First-principles data

According to SCAN, monoclinic molybdenum diphosphide (C2/m) (remark: doubtful: it includes the strain energy of another functional's geometry) has a formation energy from the elements of -0.5 eV per atom. According to N12, tetragonal HgPbS2 (P-4m2) (at 0.5 GPa) (remark: without LO-TO splitting) has a highest phonon wavenumber at q = 0 (without LO–TO splitting) of 257 1/cm. According to DFT-LDA, trigonal CsK2I3 (P-3m1) has a formation energy from the elements of -2.0 eV per atom. According to MACE-MPA-0 (machine-learned potential), tetragonal Sc2As (P4/nmm) has a bulk modulus of 85 GPa. At the DFT-LDA level, KY2NbO6 (R3) shows a calculated minimum direct band gap of 3.777 eV. Experiment gives unstrained ScCuO2 (3-layer polytype, R-3m) an optical gap of 3.88 eV (powder, UV-vis absorption spectra). According to HSE06 hybrid DFT, 2H-ScCuO2 (P63/mmc) (-1% uniaxial strain along [0001]) has a calculated minimum direct band gap of 3.743 eV. At the rev-vdW-DF2 level, tetragonal TaVWRu (P4mm) shows a V/N of 15 Å3/atom. At the r2SCAN meta-GGA level, Mo2PtPd3 (Pmm2) shows a density of states within about 0.2 eV of the Fermi energy of 0.642 states/eV per atom. According to HSE06 hybrid DFT, Nb2Ta (C2/m) (+1.5% uniaxial strain along [100], other dimensions held) has a calculated energy gap of 0.0 eV. According to SevenNet-l3i5 (machine-learned potential), tetragonal Zr6AgAuZn4 (I4/mmm) (remark: doubtful: it relaxed to a cell whose proportions differ from the given one's by over 8%) has a shear sound speed (polycrystalline) of 1.755 km/s and an elastic-constant Debye temperature TD of 220.2 K. At the r2SCAN meta-GGA level, chalcopyrite AgGaS2 (I-42d) (-1.5% biaxial strain in the (001) plane) shows a strain energy Es of 1.927 meV atom⁻¹ and an average in-plane normal stress (+ tensile, − compressive) of -0.975 GPa. At the r2SCAN meta-GGA level, marcasite-type FeSe2 (Pnnm) (at 4 GPa) shows a maximum first-shell bond length around iron of 2.355 Å and a volumetric strain of -2.917 %. At the DFT-LDA level, rhombohedral NaSrSeCl (R3m) shows a hole eff. mass (directional harmonic avg.) of 0.965 m₀. When unstrained NbS (P63/mmc) is measured, the volume is 15.42 Å³/atom (diffraction). According to DFT-LDA, NiAs-type niobium monosulfide (P6_3/mmc) (-2% uniaxial strain along [1-100]) has a V/N of 15 Å3/atom. At the DFT (PBEsol) level, CaNi3Zn2 (P6/mmm) (on the lattice of CaNi3Al2) shows a density of states within about 0.2 eV of the Fermi energy of 0.523 states/eV per atom, a maximum atom-resolved spin moment of 0.000 Bohr magnetons, an orientationally averaged unscreened plasma frequency of 4.535 eV, a free-carrier plasma energy in the ab plane of 2.990 eV, a c-axis Drude plasma frequency of 6.620 eV and an orientation-averaged ρλ product of 12.47 10⁻¹⁶ Ω m². At the DFT-LDA level, trigonal Mg2Be2SSe3 (P3m1) (remark: doubtful: it includes the strain energy of another functional's geometry) shows a formation energy from the elements of -1.0 eV per atom.